La1 O6 Pb2 Ta1 in No. 12, +2.4% biaxial strain parallel to (001), zero out-of-plane strain | r2SCAN meta-GGA | orientationally averaged effective hole mass (harmonic average) 0.929 m_0 | energy difference ΔE with respect to the unstrained lattice 13.25 meV/atom | mean in-plane normal stress in the tension-positive convention 5.783 GPa
Ge1 Si3 Ti3 V1 in No. 6, constrained to the ZrTi3Si3Ge lattice | DFT-LDA | density of states N(E) averaged over approximately EF ± 0.2 eV 0.578 states/eV per atom
Ba4SrO5 in I4/mmm | WC (remark: doubtful) | average electron effective mass 0.48 m_0
ordered Ta0.5Nb0.5C in No. 123, constrained to the TaNbN2 lattice | DFT (PBE) (remark: doubtful) | density of states N(E) averaged over approximately EF ± 0.2 eV 0.329 states/eV per atom
Cu1 Lu1 Sn1 in No. 186 | MS2 | density of states N(E) averaged over approximately EF ± 0.2 eV 0.153 states/eV per atom
hcp Ni, +0.8% axial strain in the [1-100] direction | MEAM (force field) | mean atomic volume 11.0 Å³/atom [measured: unstrained Ni (Fm-3m): volume 10.94 Å³/atom (diffraction)]
ordered GaSe0.5S0.5 in No. 186, +2% axial strain in the [1-100] direction | PBE+D3 | mean atomic volume 24.1 Å³/atom
Cu2 Gd1 Ge4 La1 in No. 71 | PBE+U | maximum local spin moment 6.910 Bohr magnetons
ordered Sn0.25Si0.75O2 in No. 5 | r2SCAN meta-GGA (remark: doubtful: it includes the strain energy of another functional's geometry) | enthalpy of formation -2.64 eV atom⁻¹
β-Sn3N4 in No. 176, -0.75% axial strain in the [11-20] direction | DFT (PBE) | mean atomic volume 17.1 Å³/atom
Br2 Cu1 H1 Na1 in No. 47, at 5 GPa | DFT (PBE) | density of states N(E) averaged over approximately EF ± 0.2 eV 0.268 states/eV per atom
Cu3 P1 S2 Se2 in No. 5, +2.25% [100]/[010] shear strain | DFT (PBE) | calculated direct band gap 0.487 eV
Al1 Cl6 Cs2 Na1 in No. 225 | DFT (PBE) | mean atomic volume 28.3 Å³/atom
O6 Pb2 Sn1 Ti1 in No. 25 | DFT (PBEsol) | calculated band gap 1.76 eV
Mg2 O7 Re2 in No. 227 | DFT (PBEsol) | density of states N(E) averaged over approximately EF ± 0.4 eV 0.458 states/eV per atom | DOS spin polarization near EF 11.26 %
O6 Sb1 Sr2 V1 in No. 6, +2% axial strain in the [100] direction | SevenNet-l3i5 (machine-learned potential) | energy difference ΔE with respect to the unstrained lattice 1.955 meV/atom | σ_uniaxial (tensile > 0) 1.932 GPa